DFT results

AlGaN₂ [R3m] was studied in PBE+D3(BJ) (remark: without LO-TO splitting), where its top zone-centre optical mode equals 713 cm-1.
Within SevenNet-0 (machine-learned potential), lanthanum aluminate [I4/mcm] (remark: without LO-TO splitting) is found to have a top zone-centre optical mode of 730 cm-1.
Within GFN1-xTB (tight binding), Ge7C [Pmn21] (remark: without LO-TO splitting) is found to have a top zone-centre optical mode of 412 cm-1.
Within Stillinger-Weber (force field), wurtzite ZnSe [P63mc] (+1.2% biaxial strain in the (10-10) plane) (remark: without LO-TO splitting) is found to have a top zone-centre optical mode of 334 cm-1. Experimentally, unstrained ZnSe (zinc blende, F-43m) has a highest zone-centre phonon of 205 cm⁻¹ (powder, 300 K, Raman scattering).
Within MACE-MPA-0 (machine-learned potential), Hf₂GeSiO₈ [P3m1] (remark: without LO-TO splitting) is found to have a top zone-centre optical mode of 1024 cm-1.
NbHf₂C₃ [P3̄m1] was studied in SevenNet-0 (machine-learned potential) (remark: without LO-TO splitting), where its top zone-centre optical mode equals 602 cm-1.
LuYCl₆ [C2] (uniaxial strain ∥ [100]: +1%) was studied in rev-vdW-DF2 (remark: without LO-TO splitting), where its top zone-centre optical mode equals 266 cm-1.
scandium aluminate [Cm] was studied in r2SCAN (remark: without LO-TO splitting), where its top zone-centre optical mode equals 813 cm-1.
MoTiN₂ [P6̄m2] was studied in PBEsol (remark: without LO-TO splitting), where its top zone-centre optical mode equals 604 cm-1.
An atomically thin sheet of HgPbSe₂ was studied in r2SCAN (remark: without LO-TO splitting), where its top zone-centre optical mode equals 164 cm-1.
Within PET-MAD-S 1.6+D3(BJ) (machine-learned potential), TiSnS4 [P-3m1] (+0.8% biaxial strain in the (0001) plane) (remark: without LO-TO splitting) is found to have a top zone-centre optical mode of 379 cm-1.
Al₆GaYN₈ [Pm] was studied in PET-OMAD-S (machine-learned potential) (remark: without LO-TO splitting), where its top zone-centre optical mode equals 810 cm-1.
calcite-type cobalt carbonate was studied in CHGNet 0.3.0 (machine-learned potential) (remark: without LO-TO splitting), where its top zone-centre optical mode equals 1092 cm-1.
Within r2SCAN, rock-salt vanadium carbide [Fm3̄m] (remark: without LO-TO splitting) is found to have a top zone-centre optical mode of 535 cm-1.
rock-salt gallium nitride ((001) plane strained biaxially by -3%) was studied in PBE (remark: without LO-TO splitting), where its top zone-centre optical mode equals 345 cm-1. When unstrained GaN (F-43m) is measured, the highest zone-centre phonon is 552 cm⁻¹.
Sc₃Y₂N₅ [C2/m] was studied in PET-OMAD-S (machine-learned potential) (remark: without LO-TO splitting), where its top zone-centre optical mode equals 610 cm-1.
BiAlZn₆ [R3̄m] was studied in PET-MAD-S 1.6 (machine-learned potential) (remark: without LO-TO splitting), where its top zone-centre optical mode equals 227 cm-1.
Within MACE-MPA-0 (machine-learned potential), WVO₅ [I4mm] (remark: without LO-TO splitting) is found to have a top zone-centre optical mode of 914 cm-1.
InAgAsCl [P3m1] ((0001) plane strained biaxially by +2%) was studied in PET-MAD-S 1.6 (machine-learned potential) (remark: without LO-TO splitting), where its top zone-centre optical mode equals 229 cm-1.
rock-salt TiC [Fm-3m] (+2% biaxial strain in the (111) plane) was studied in GFN1-xTB (tight binding) (remark: without LO-TO splitting), where its top zone-centre optical mode equals 354 cm-1.
W₂VNb [P2/m] was studied in PBE (remark: without LO-TO splitting), where its top zone-centre optical mode equals 275 cm-1.
Within r2SCAN, hcp palladium ((101̄0) plane strained biaxially by +2%) (remark: without LO-TO splitting) is found to have a top zone-centre optical mode of 194 cm-1.
Within PET-OMat-S (machine-learned potential), CrB-type calcium monosilicide [Cmcm] (external pressure of 8 GPa) (remark: without LO-TO splitting) is found to have a top zone-centre optical mode of 438 cm-1. Experiment gives CaSi (Cmcm) a highest zone-centre phonon of 355.9 cm⁻¹ (film, micro-Raman at room temperature).
Within PBEsol, a sheet of SnSeTe (remark: without LO-TO splitting) is found to have a top zone-centre optical mode of 194 cm-1.
Mo₂Co [Fmmm] was studied in MACE-MPA-0 (machine-learned potential) (remark: without LO-TO splitting), where its top zone-centre optical mode equals 201 cm-1.
Within SevenNet-l3i5 (machine-learned potential), Cd₂PbTe₃ [Imm2] (remark: without LO-TO splitting) is found to have a top zone-centre optical mode of 134 cm-1.
Ag₂AuAsS₄ [P4̄2m] was studied in PET-OMat-S (machine-learned potential) (remark: without LO-TO splitting), where its top zone-centre optical mode equals 312 cm-1.
Within vdW-DF-cx, RuMo [P6̄m2] (remark: without LO-TO splitting) is found to have a top zone-centre optical mode of 168 cm-1.
Within LDA, CdPbCs₂Br₆ [Pmm2] (remark: without LO-TO splitting) is found to have a top zone-centre optical mode of 187 cm-1.
Within PET-OMat-S (machine-learned potential), tin nitride [P31c] (remark: without LO-TO splitting) is found to have a top zone-centre optical mode of 741 cm-1.
alpha-tin monoxide was studied in rev-vdW-DF2 (remark: without LO-TO splitting), where its top zone-centre optical mode equals 444 cm-1.
Within PBE, wurtzite zinc oxide (remark: without LO-TO splitting) is found to have a top zone-centre optical mode of 509 cm-1. In experiments on it, the highest zone-centre phonon is 552 cm⁻¹ (the silent B1 mode, at 10 K, by inelastic neutron scattering, on a single crystal).